Computed values

MgAl2 [Cmcm]
functional: DFT-PBEsol
density of states within about 0.2 eV of the Fermi energy: 0.415 states/eV per atom

2H-SnS2 [P-3m1]
functional: DFT (LDA)
calculated smallest direct gap: 1.459 eV
expt.: smallest direct gap = 2.88 eV (CdI2 type (C6), direct transition, optical absorption)

Cd2PCl [P3m1]
functional: DFT (LDA)
remark: doubtful: it includes the strain energy of another functional's geometry
formation energy: -0.34 eV/atom

NbV$_3$O$_8$ [No. 65], neutral O vacancy (site 2 of 3), 24-atom host supercell
functional: HSEsol
total spin moment per cell: 10 μ_B
maximum atom-resolved spin moment: 1.423 μ_B

Ca$_2$HfZrS$_6$ [No. 146], Se substitutional on S (site 2 of 2), 1/18 substitution
functional: DFT-PBE
calculated widest DOS gap near the Fermi level E$_F$: 1.516 eV
calculated gap between the highest occupied and lowest unoccupied levels: 1.516 eV

RuPt4 [I4/mmm], neutral Pt vacancy (next to 8 Pt and 4 Ru), 25-atom cell
functional: DFT-PBEsol
density of states within about 0.4 eV of the Fermi energy: 1.274 states/eV per atom

HfTa2C3 [P-3m1], (10-10) surface, 5.5 Å film
functional: DFT-PBEsol
work function: 4.58 eV

WC-type niobium(III) nitride
functional: PET-MAD-S 1.6 (machine-learned potential)
average volume per atom: 11.0 A^3/atom
expt.: volume = 10.44 Å³/atom (diffraction)